Na2Co2(C2O4)3·2H2O (P21/c): calculated and measured properties

Volume
- calculated, r2SCAN+U+rVV10: 10.89 Å³/atom
- lab: 11.28 Å³/atom (293 K, diffraction)